Computed values

At the PBEsol+DMFT level, Ti5Te (Cmmm) (at 8 GPa) shows a largest screened d-shell local moment in the paramagnetic phase of 0.365 μB, a max. d-shell μ_inst of 1.695 μB and a quasiparticle mass enhancement of 1.269.
According to DFT (r2SCAN), TeO2 (C2) (remark: doubtful: it relaxed to a cell whose proportions differ from the given one's by over 8%) has a computed bandgap energy of 3.52 eV. In the lab, TeO2 (P41212) shows a band gap of 3.58 eV (powder, 295 K, diffuse reflectance).
At the hybrid DFT (HSE06) level, LaHf2CoIr (Cmcm) shows a density of states within about 0.2 eV of the Fermi energy of 0.710 states/eV per atom.
According to hybrid DFT (HSE06), HgSbO2I (P21/m) (remark: doubtful: it relaxed to a cell whose proportions differ from the given one's by over 8%) has a speed of sound (shear waves, polycrystal) of 1.161 km s⁻¹ and a Debye characteristic temperature from elastic data of 129.2 K.
At the DFT (r2SCAN) level, Ba2Zn2Al (Immm) (on the lattice of Sr2Zn2Al) shows a mean NN distance of 2.908 angstrom and a mean bond length between the Ba site and its 15 nearest neighbours of 3.615 angstrom.
According to TASK, Cd2Mg2SeTe3 (Pmm2) has a harmonic mean of the directional hole effective masses of 0.645 mₑ.
At the hybrid DFT (HSE06) level, SrAlGaB2O7 (R3) (+1.5% biaxial strain in the (0001) plane) shows a frequency of the lowest Γ-point optical mode (negative values denote imaginary frequencies) of 44.82 cm-1.
At the DFT-PBEsol level, ZrRu2Si (Fm-3m) shows a Poisson's ratio (Voigt–Reuss–Hill average) of 0.305, a polycrystalline longitudinal sound velocity of 6.468 km s⁻¹, a speed of sound (shear waves, polycrystal) of 3.423 km s⁻¹ and a Debye characteristic temperature from elastic data of 466.8 K.
According to DFT (r2SCAN), RhNiP (F-43m) (on the lattice of CuNiP) has a density of states within about 0.2 eV of the Fermi energy of 0.489 states/eV per atom, a mean carrier speed at the Fermi energy of 4.774 10⁵ m/s and a largest on-site spin moment of 0.000 μB.
At the PBEsol+U level, EuPtAgGe2 (I-4m2) (remark: not the ground state) shows a density of states within about 0.2 eV of the Fermi energy of 0.496 states/eV per atom, a near-EF spin polarization of -2.44 % and a largest on-site spin moment of 6.712 μB.
At the GW (G0W0@HSE06) level, CsHgBiF6 (P3) shows a computed bandgap energy of 5.50 eV.
According to GW (G0W0@HSE06), Cd3HgTe4 (R3m) (+2.25% uniaxial strain along [1-100]) has a computed bandgap energy of 0.98 eV. Experimentally, Cd0.75Hg0.25Te (alloy, F-43m) has an optical gap of 1.03 eV (film, electrodeposited, annealed at 300 C, optical absorption).
According to DFT (r2SCAN), chalcopyrite CuGaS2 has an arithmetic mean of the Voigt and Reuss shear moduli of 38.55 GPa, a VRH Young's modulus of 100.6 GPa, a C11 of 116.6 GPa, a C12 of 69.50 GPa, a C13 of 71.28 GPa and a C33 of 118.4 GPa.
According to hybrid DFT (HSE06), Cu2ZnSiSe2Te2 (Fmm2) has an a-axis lattice constant of 8.101 angstrom, a unit cell dimension b of 8.263 angstrom, a unit-cell parameter c of 11.55 angstrom, a crystal density of 5.444 g/cm3 and a mean NN distance of 2.431 angstrom.
At the DFT (r2SCAN) level, Mg2STe (P3m1) shows a computed direct gap Eg,dir of 2.142 eV.
At the DFT (LDA) level, La2InTe (Cmcm) (remark: doubtful: it includes the strain energy of another functional's geometry) shows an E_f of -1.02 eV per atom.
According to DFT (r2SCAN), GaAlB2N4 (R3m) (at 5 GPa) has an a-axis lattice constant of 2.847 angstrom, a unit-cell parameter c of 28.17 angstrom, a crystal density of 4.393 g/cm3, a mean NN distance of 1.655 angstrom, a smallest first-neighbour distance of gallium of 1.850 angstrom and a maximum distance from Ga to its first-shell neighbors of 1.922 angstrom.
At the AM05 level, Ge2CN4 (Aea2) (on the lattice of Si2CN4) shows a computed direct gap Eg,dir of 3.977 eV.
At the DFT (r2SCAN) level, La2RuPd (P4/mmm) (remark: doubtful) shows a mean carrier speed at the Fermi energy of 4.373 10⁵ m/s.
According to MACE-MPA-0 (machine-learned potential), ZrTiCuIn (P4mm) has a C44 of 64.44 GPa, a Poisson's ratio (Voigt–Reuss–Hill average) of 0.326, a polycrystalline longitudinal sound velocity of 4.485 km s⁻¹, a speed of sound (shear waves, polycrystal) of 2.281 km s⁻¹ and a Debye characteristic temperature from elastic data of 289.0 K.
According to DFT (r2SCAN), InAlWO6 (P-31c) (+2% biaxial strain in the (0001) plane) has an energy relative to the unstrained structure of 10.53 meV per atom and a direction-averaged in-plane stress σip (positive for tension) of 7.562 GPa.
According to DFT-PBEsol, Ruddlesden-Popper Ba2SnO4 (I4/mmm) (+0.5% uniaxial strain along [001]) has a volume per atom of 16.4 A^3/atom. When unstrained Ba2SnO4 (I4/mmm) is measured, the volume is 16.17 Å³/atom (diffraction).
According to r2SCAN+rVV10, PbTiS2Se2 (P3m1) has an E_f of -0.73 eV per atom.
According to DFT (r2SCAN), Sb3AlNAs3 (Cm) (+3% biaxial strain in the (001) plane) (remark: doubtful: it relaxed to a cell whose proportions differ from the given one's by over 8%) has a volume per atom of 27.2 A^3/atom.
At the HISS level, Pb5Si3 (Amm2) shows a volume per atom of 31.5 A^3/atom.
At the DFT (r2SCAN) level, PtAg2Au (P4/mmm) (remark: doubtful: the cell and its end members may not have kept one structure) shows an alloy formation enthalpy from the Pm-3m parent compounds PtAg3 and PtAu3 of -43.17 meV per atom.
According to PET-OMAD-S (machine-learned potential), ZrSc2Al9 (P-3m1) has a bulk modulus of 88 GPa.
According to hybrid DFT (HSE06), MgHgTe2 (I-42d) (at 2 GPa) (remark: without LO-TO splitting) has a maximum zone-center phonon frequency (no LO-TO splitting) of 274 cm-1.
According to MACE-MPA-0 (machine-learned potential), alpha-GeTe (R3m) (-0.5% uniaxial strain along [1-100]) has an energy relative to the unstrained structure of 0.100 meV per atom and a stress along the uniaxial loading direction (positive for tension) of -0.232 GPa.
At the optB88-vdW level, AgAlO2 (P63/mmc) shows a computed direct gap Eg,dir of 2.631 eV.
At the AM05 level, antiperovskite Sr3SnO (+1.6% uniaxial strain along [001], other dimensions held) shows a frequency of the lowest Γ-point optical mode (negative values denote imaginary frequencies) of 79.54 cm-1.
At the DFT (LDA) level, Ti2C (P-3m1) shows a volume per atom of 12.6 A^3/atom.